Calculated properties

## ordered PbZr0.5Ti0.5O3 [P4mm]
DFT (PBE) results
G_Hill: 33.64 GPa
polycrystalline Young's modulus (Hill): 87.00 GPa
relative energy vs. the Pmm2 polymorph: -7.80 meV/atom
νH: 0.293
isotropic aggregate VP: 3.908 km/s
experimental value: PbZr0.5Ti0.5O3 (alloy): shear modulus = 30 GPa (ceramic, sample possibly porous)

## InPO4 [Pnma], -2.4% axial strain in the [010] direction
DFT (r2SCAN) results
V/N: 12.3 Å^3/atom
experimental value: unstrained InPO4 (Cmcm): volume = 11.75 Å³/atom (diffraction)

## alpha-BeCl2 [Ibam], +1.5% uniaxial strain along [001]
rev-vdW-DF2 results
hole effective mass (harmonic mean over directions): 2.754 m_0
strain energy Es: 0.952 meV/atom
uniaxial stress (+ tensile, − compressive): 1.049 GPa

## SnSe, two-dimensional structure
DFT (r2SCAN) results
remark: doubtful: it relaxed to a cell whose proportions differ from the given one's by over 8%
average electron effective mass: 0.20 m_0

## ordered Si0.5Ge0.5 [C2/c], pressurized to 0.5 GPa
DFT (PBE) results
hole effective mass (harmonic mean over directions): 0.141 m_0

## InSc2N3 [Immm]
DFT-LDA results
V/N: 11.4 Å^3/atom

## TaPbSe2 [P-6m2]
DFT (PBEsol) results
remark: without LO-TO splitting
ω_max(Γ): 280 cm-1

## InAlN2 [P3m1], +2% uniaxial strain along [0001]
PET-MAD-S 1.6 (machine-learned potential) results
strain energy Es: 4.884 meV/atom
uniaxial stress (+ tensile, − compressive): 6.148 GPa

## Ga5AlSb6 [R3]
HSE06@PBE results
computed smallest direct gap: 0.688 eV

## KTaO2S [P4/mmm], pressurized to 5 GPa
GW (G0W0 from PBE) results
computed smallest direct gap: 1.998 eV

## FeN [P6_3/mmc]
DFT (PBE) results
V/N: 8.1 Å^3/atom
experimental value: volume = 7.29 Å³/atom (diffraction)

## monoclinic WO3 [P2_1/c], -0.8% isotropic strain within the (001) plane
DFT (PBE) results
average electron effective mass: 0.46 m_0
experimental value: unstrained WO3 (P21/c): electron mass = 0.9 m_e (298 K, approximate value)